optB86b-vdW run on SrMn2As2 (space group P-3m1) (remark: in its own antiferromagnetic order) finished: magnetic moment = 0.00 μB/atom
PBE+D3 run on D022 VAl₃ (space group I4/mmm, tetragonal) finished: magnetic moment = 0.00 μB/atom
LAK run on C15 GdFe₂ finished: magnetic moment = 1.20 μB/atom [measured: saturation moment per atom = 1.12 μB (C15)]
PBE0 run on cobalt niobium oxide CoNb₂O₆ (space group Pbcn, orthorhombic) finished: magnetic moment = 0.33 μB/atom
HSE run on EuCdGeS₄ (space group Ama2, orthorhombic) (remark: in its own antiferromagnetic order) finished: magnetic moment = 0.00 μB/atom
rev-vdW-DF2 run on intermetallic GdAg₂ (space group I4/mmm, tetragonal) (remark: in its own antiferromagnetic order) finished: magnetic moment = 0.00 μB/atom
PBE0 run on L21 Ni₂MnGa finished: magnetic moment = 1.50 μB/atom [measured: saturation moment per atom = 1 μB (bulk samples)]
r²SCAN-L run on cobalt boride Co₂B (space group I4/mcm, tetragonal) finished: magnetic moment = 0.81 μB/atom [measured: saturation moment per atom = 0.507 μB (printed per 3d atom)]
optB88-vdW run on intermetallic TaMn₂ (space group P6₃/mmc, hexagonal) (remark: in its own antiferromagnetic order) finished: magnetic moment = 0.00 μB/atom
AM05 run on CuAl2-type FeGe₂ (remark: in its own antiferromagnetic order) finished: magnetic moment = 0.00 μB/atom
LAK run on marcasite FeTe₂ (remark: in its own antiferromagnetic order) finished: magnetic moment = 0.00 μB/atom
rVV10 run on crednerite CuMnO₂ (remark: in its own antiferromagnetic order) finished: magnetic moment = 0.00 μB/atom
r²SCAN+D3 run on Y3Fe5O12 (space group Ia-3d) finished: magnetic moment = 0.25 μB/atom [measured: saturation moment per atom = 0.251 μB (garnet)]
PBE0 run on nine-layer rhombohedral BaRuO₃ finished: magnetic moment = 0.13 μB/atom [measured: BaRuO3 (3C cubic perovskite, Pm-3m): saturation moment per atom = 0.16 μB]
RPBE run on FeGe(OH)₆ (space group P1, triclinic) finished: magnetic moment = 0.14 μB/atom
optB88-vdW run on pyrite-type RuO₂ finished: magnetic moment = 0.00 μB/atom
r²SCAN+D3 run on europium palladium silicide EuPd₂Si₂ (space group I4/mmm, tetragonal) (remark: in its own antiferromagnetic order) finished: magnetic moment = 0.00 μB/atom
r²SCAN+U run on rhombohedral BiFeO₃ (remark: in its own antiferromagnetic order) finished: magnetic moment = 0.00 μB/atom [measured: BiFeO3 (perovskite): saturation moment per atom = 0.01 μB (in a saturating field, 5 K, weak ferromagnetism of canted antiferromagnet, epitaxial film, SQUID magnetometry)]
GGA-PBEsol run on CsGdHgSe3 (space group Cmcm) (remark: in its own antiferromagnetic order) finished: magnetic moment = 0.00 μB/atom
vdW-DF-cx run on chromium chloride CrCl₂ (space group Pnnm, orthorhombic) (remark: in its own antiferromagnetic order) finished: magnetic moment = 0.00 μB/atom
r²SCAN+U+rVV10 run on rhombohedral CrBr₃ finished: magnetic moment = 0.75 μB/atom [measured: saturation moment per atom = 0.75 μB]
MS2 run on MgZn2-type ScFe₂ finished: magnetic moment = 0.99 μB/atom [measured: net moment = 0.967 μB/atom (at 4.2 K, by magnetometry)]
HSE run on cubic GaV₄Se₈ finished: magnetic moment = 0.54 μB/atom [measured: GaV4Se8 (rhombohedral lacunar spinel, R3m): saturation moment per atom = 0.06462 μB (single crystal, in a saturating field, SQUID magnetometry)]
vdW-DF-cx run on double perovskite Cs₂NaFeCl₆ (remark: in its own antiferromagnetic order) finished: magnetic moment = 0.00 μB/atom